With DFT (LDA), we obtain for YZnPO [No. 166] (shear strain of +6.75% between the [1-100] and [11-20] directions) a calculated smallest direct gap of 1.134 eV.
Calculations on YNi2Al3 [P6/mmm] with TPSS yield an average DOS within approximately ±0.2 eV of the Fermi level of 0.518 states/eV per atom.
With HSE06+D3, we obtain for orthorhombic Sb$_{2}$Se$_{3}$ [No. 62] (-3% biaxial (010) strain at constant perpendicular cell length) (remark: doubtful) an E(ε) − E(0) of 8.388 meV/atom.
With DFT-r2SCAN, we obtain for alpha-cristobalite GeO2 [P41212] (+1% biaxial strain in the (110) plane) a min. optical phonon freq. at Γ (imag. as negative) of 70.34 cm^-1, a mean electronic dielectric constant ε$_{∞}$ of 2.755 and a direction-averaged n(0) of 1.660. In experiments on unstrained GeO2 (P42/mnm), the electronic permittivity is 4.4 (along c). In experiments on unstrained GeO2 (amorphous), the refractive index is 1.607 (at 589 nm).